Computed values

Experiment gives NbN (Fm-3m) a shear modulus of 165 GPa (Voigt average of elastic constants measured by neutron scattering), a Young's modulus of 360 GPa (cubic, 298 K), a C11 of 608 GPa (295 K, neutron scattering), a C12 of 134 GPa (295 K, neutron scattering) and a C44 of 117 GPa (295 K, neutron scattering). We ran r²SCAN on NbN (space group Fm-3m) and found that its mean magnitude of the group velocity on the Fermi surface is 8.991 10⁵ m/s, its G_H is 126.0 GPa, its aggregate Young's modulus Y (VRH) is 334.8 GPa, its C11 is 677.6 GPa, its C12 is 149.6 GPa and its C44 is 72.93 GPa.
We ran r²SCAN on cubic SnAuAgMg (space group F4̄3m, no. 216) (remark: doubtful) and found that its mean magnitude of the group velocity on the Fermi surface is 9.402 10⁵ m/s.
When tetragonal InAu (space group P4/mmm, no. 123) is calculated with PBE (remark: doubtful), the mean magnitude of the group velocity on the Fermi surface is 9.637 10⁵ m/s.
When alpha-tantalum hemicarbide (space group P3̄m1, no. 164) is calculated with WC (remark: doubtful), the mean magnitude of the group velocity on the Fermi surface is 4.016 10⁵ m/s.
When Hg3Zn (space group I4/mmm) is calculated with PBE+D4 (remark: doubtful), the mean magnitude of the group velocity on the Fermi surface is 11.89 10⁵ m/s.
When hexagonal PtBaSb (space group P6̄m2, no. 187) is calculated with PBEsol (remark: doubtful), the mean magnitude of the group velocity on the Fermi surface is 4.224 10⁵ m/s.
We ran vdW-DF-cx on cubic sulfur (S) (space group Pm3̄m, no. 221) (remark: doubtful) and found that its mean magnitude of the group velocity on the Fermi surface is 14.68 10⁵ m/s.
We ran WC on δ-SnAu (space group P6₃/mmc, no. 194) (-3% equibiaxial strain in (112̄0)) (remark: doubtful) and found that its mean magnitude of the group velocity on the Fermi surface is 10.75 10⁵ m/s.
When rhombohedral ZrHfCSe (space group R3m, no. 160) (+2.4% equibiaxial strain in (0001)) is calculated with PBE (remark: doubtful), the mean magnitude of the group velocity on the Fermi surface is 4.958 10⁵ m/s.
When rhombohedral ordered Ga₀.₅Al₀.₅ (space group R3̄m, no. 166) (+3% equibiaxial strain in (101̄0)) is calculated with PBEsol (remark: doubtful), the mean magnitude of the group velocity on the Fermi surface is 14.36 10⁵ m/s and the energy relative to the unstrained structure is 3.470 meV atom⁻¹.
Measurements on AuMn (CsCl type, tetragonally distorted at room temperature, P4/mmm) find an ordered moment of 4.6 μB (for Mn, extrapolated to 0 K). We ran PBE on rhombohedral AuMn (space group R3̄m, no. 166) (remark: not the ground state) and found that its mean magnitude of the group velocity on the Fermi surface is 7.068 10⁵ m/s and its largest single-site spin moment (m_max) is 4.178 μ_B.
We ran PBE on trigonal SnCuAg₂ (space group P3m1, no. 156) (pressurized to 10 GPa) (remark: doubtful) and found that its mean magnitude of the group velocity on the Fermi surface is 9.994 10⁵ m/s.
We ran optB86b-vdW on monoclinic selenium (Se) (space group C2/m, no. 12) and found that its mean magnitude of the group velocity on the Fermi surface is 5.615 10⁵ m/s and its energy per atom referenced to the P3221 structure is 103.2 meV atom⁻¹.
When tetragonal CdGeBi₂ (space group P4̄m2, no. 115) is calculated with PBE (remark: doubtful), the mean magnitude of the group velocity on the Fermi surface is 6.199 10⁵ m/s.
When rhombohedral AlMg (space group R3̄m, no. 166) is calculated with optB88-vdW (remark: doubtful), the mean magnitude of the group velocity on the Fermi surface is 12.60 10⁵ m/s.
We ran r²SCAN on In3Sn (space group Cmmm) (+1.5% biaxial strain in the (010) plane) (remark: doubtful) and found that its mean magnitude of the group velocity on the Fermi surface is 10.39 10⁵ m/s.
We ran PBEsol on orthorhombic ordered TiSe₀.₅S₀.₅ (space group Pmm2, no. 25) and found that its mean magnitude of the group velocity on the Fermi surface is 2.289 10⁵ m/s.
When cubic silver (Ag) (space group Fm3̄m, no. 225) is calculated with PW91, the mean magnitude of the group velocity on the Fermi surface is 13.93 10⁵ m/s.
We ran PBE on AuCu3-type YIn3 (space group Pm-3m) (remark: doubtful) and found that its mean magnitude of the group velocity on the Fermi surface is 6.619 10⁵ m/s.
When cubic MnV (space group Pm3̄m, no. 221) (+5.4% shear, axes [001] and [110]) is calculated with WC, the mean magnitude of the group velocity on the Fermi surface is 4.913 10⁵ m/s, the energy relative to the unstrained structure is 10.58 meV atom⁻¹ and the σ_shear is 5.280 GPa.
When cubic Ru₂NbTi (space group Fm3̄m, no. 225) is calculated with r²SCAN, the mean magnitude of the group velocity on the Fermi surface is 3.523 10⁵ m/s.
We ran PBEsol on delta-TaN (space group Fm-3m) and found that its mean magnitude of the group velocity on the Fermi surface is 10.31 10⁵ m/s.
When L10 CuNi is calculated with WC+SOC, the mean magnitude of the group velocity on the Fermi surface is 2.521 10⁵ m/s.
When CsCl-type LiAu is calculated with PBE+D4 (remark: doubtful), the mean magnitude of the group velocity on the Fermi surface is 11.36 10⁵ m/s.